{"formula": "NiAs-type CoSb", "sg": "P63/mmc", "experiment": "formation enthalpy -39.2 kJ/mol (at 298 K, by direct synthesis calorimetry)", "xc": "DFT (PBEsol)", "formation energy [eV/atom]": -0.22}
{"formula": "Ga2SiO5", "sg": "Cmcm", "xc": "DFT (r2SCAN)", "formation energy [eV/atom]": -2.31}
{"formula": "SnMnCu2SSe3", "sg": "Cm", "xc": "hybrid DFT (HSE06)", "formation energy [eV/atom]": -0.59}
{"formula": "Rb2LiTlI4", "sg": "P2/m", "xc": "DFT (r2SCAN)", "formation energy [eV/atom]": -1.47}